Calculated properties

Compound & Symmetry & Case & Theory & Remark & Result & expt. \\
\hline
rhombohedral TlGaPAs & #160 & - & PET-MAD-S 1.6 (machine-learned potential) & - & Voigt–Reuss–Hill shear modulus 29.54 GPa; Young's modulus E in the Hill approximation 76.06 GPa; C11 101.5 GPa; C12 38.19 GPa; C13 34.14 GPa; C33 122.0 GPa & - \\
tetragonal Ni₂AuGa & #123 & +2.4% biaxial strain in the (001) plane, other dimensions held & HSE12s & - & calculated VBM–CBM gap 0.0 eV & - \\
cubic WZn₇ & #225 & - & hybrid DFT (HSE06) & - & density of electronic states g(E) within roughly 0.2 eV on either side of the Fermi level 0.226 states/eV per atom & - \\
InAl4N5 & I-4m2 & - & r2SCAN+D3(BJ) & - & formation energy from the elements -1.3 eV atom⁻¹ & - \\
orthorhombic Li₃Bi (lithium bismuthide) & #71 & - & PET-OMAD-S (machine-learned potential) & - & Θ_D (elastic) 239.8 K & - \\
Y2Sc2AlN5 & R-3m & - & DFT (r2SCAN) & without LO-TO splitting & ω_max(Γ) 668 cm^-1 & - \\
Sc3Pt2Ga & P4/mmm & - & DFT (PBEsol) & - & bulk resistivity × MFP, basal plane 10.87 10⁻¹⁶ Ω m²; out-of-plane (c-axis) ρλ product 23.20 10⁻¹⁶ Ω m²; ν_H 0.328; polycrystalline longitudinal sound velocity 4.458 km/s; transverse acoustic velocity v_T in polycrystalline form 2.256 km/s; Θ_D (elastic) 289.7 K & - \\
TaS2 & R-3m & +4.5% shear strain between [11-20] and [1-100] & rVV10 & without LO-TO splitting & ω_max(Γ) 360 cm^-1 & unstrained TaS2 (2H, P63/mmc): highest zone-centre phonon 400 cm⁻¹ (Raman spectroscopy) \\
Zr4C3O & Cmmm & - & PET-OMAD-S (machine-learned potential) & - & average volume per atom 12 A^3/atom & - \\
rhombohedral Sb₂ScAlO₆ & #160 & - & hybrid DFT (HSE06) & - & calculated VBM–CBM gap 4.4 eV & - \\
ZrCu2Ga & Fm-3m & - & DFT (PBEsol) & - & lowest optical phonon frequency at Γ (imaginary shown as negative) 140.0 cm^-1; electron-phonon coupling strength λ 0.481; conduction-electron mean free path at 300 K 5.646 nm & - \\
CsRbLi2Br2Cl2 & Amm2 & - & DFT (r2SCAN) & doubtful & hole effective mass (harmonic mean over directions) 2.393 m0 & - \\
tetragonal Ag₂SbAlSe₄ & #82 & - & PBEsol+D3(BJ) & without LO-TO splitting & ω_max(Γ) 353 cm^-1 & - \\
hexagonal Ba₂LiAuAs₂ & #187 & +1% biaxial strain in the (10-10) plane & PET-OMat-S (machine-learned potential) & - & lowest optical phonon frequency at Γ (imaginary shown as negative) 58.60 cm^-1 & - \\
trigonal BaScHg₂Al₂ & #164 & - & AM05 & - & formation energy from the elements -0.4 eV atom⁻¹ & - \\
rhombohedral Ga₂Al₅As₂Sb₅ & #160 & +2.4% uniaxial strain along [0001] & DFT (r2SCAN) & - & strain energy per atom 5.315 meV per atom; σ (uniaxial, tension positive) 2.587 GPa & - \\
orthorhombic Cs₄Cd₂SnSi & #38 & on the lattice of Cs4Zn2SnSi & hybrid DFT (HSE06) & - & average nearest-neighbor distance 3.202 Å; ⟨d_NN⟩ (Cd site, 2-fold coordination) 2.641 Å & - \\
rhombohedral YTa₃Al₈ & #160 & - & DFT (PBEsol) & - & lowest optical phonon frequency at Γ (imaginary shown as negative) 92.56 cm^-1; ρ_ab (phonon-limited, 300 K) 54.55 micro-ohm cm; phonon-limited resistivity along the c axis at 300 K 60.75 micro-ohm cm; electron-phonon coupling strength λ 0.590; conduction-electron mean free path at 300 K 4.645 nm & - \\
cubic Ca₂PdAu & #225 & -0.5% biaxial strain in the (110) plane & MS2 & - & density of electronic states g(E) within roughly 0.2 eV on either side of the Fermi level 0.449 states/eV per atom; mean carrier speed at the Fermi energy 7.128 10⁵ m/s; strain energy per atom 0.342 meV per atom; mean biaxial stress (tension positive) -0.474 GPa & - \\
Ir4P4Te3S & R3 & - & DFT (LDA) & - & hole effective mass (harmonic mean over directions) 0.372 m0; E_mix (ref. IrPTe and IrPS, both P213) 64.38 meV per atom & - \\
SrTiCl6 & R-3m & - & DFT (PBEsol) & - & average volume per atom 34 A^3/atom & - \\
orthorhombic WAu₅ & #65 & - & optB86b-vdW & - & average volume per atom 17 A^3/atom & - \\
tetragonal TiRhZn & #99 & - & DFT (r2SCAN) & - & density of electronic states g(E) within roughly 0.2 eV on either side of the Fermi level 0.491 states/eV per atom; intraband plasma frequency ω_p (isotropic average) 2.630 eV; free-carrier plasma energy in the ab plane 3.153 eV; c-axis Drude plasma frequency 0.931 eV; orientation-averaged ρλ product 23.98 10⁻¹⁶ Ω m²; bulk resistivity × MFP, basal plane 16.48 10⁻¹⁶ Ω m² & - \\
tetragonal Hf₃Te₂ & #139 & +1.5% biaxial strain in the (001) plane & r2SCAN+D3(BJ) & - & density of electronic states g(E) within roughly 0.2 eV on either side of the Fermi level 0.474 states/eV per atom; strain energy per atom 7.528 meV per atom; mean biaxial stress (tension positive) 3.257 GPa & - \\
hexagonal TaNi₆Cu & #187 & - & DFT (PBEsol) & without LO-TO splitting & ω_max(Γ) 287 cm^-1 & - \\
monoclinic PbCdSn₂Se₄ & #12 & - & hybrid DFT (HSE06) & - & average volume per atom 27 A^3/atom & - \\
hexagonal Ta₂ZrN₃ & #194 & on the lattice of Ta2NbN3 & r2SCAN+SOC & - & calculated VBM–CBM gap 0.0 eV & - \\
trigonal Pb₃Ge₂Sn & #156 & - & DFT (PBEsol) & without LO-TO splitting & ω_max(Γ) 229 cm^-1 & - \\
Sc3Tl2InS6 & C2/m & - & DFT (PBEsol) & - & average volume per atom 22 A^3/atom & - \\
tetragonal Mg₅SSe₄ & #139 & - & hybrid DFT (HSE06) & - & lowest optical phonon frequency at Γ (imaginary shown as negative) 67.80 cm^-1 & - \\
KS8 & I-4m2 & - & MS-B86bl & - & density of electronic states g(E) within roughly 0.4 eV on either side of the Fermi level 0.550 states/eV per atom & - \\
monoclinic PbCdSn₂Te₄ & #10 & - & DFT (LDA) & - & lowest optical phonon frequency at Γ (imaginary shown as negative) 28.85 cm^-1 & - \\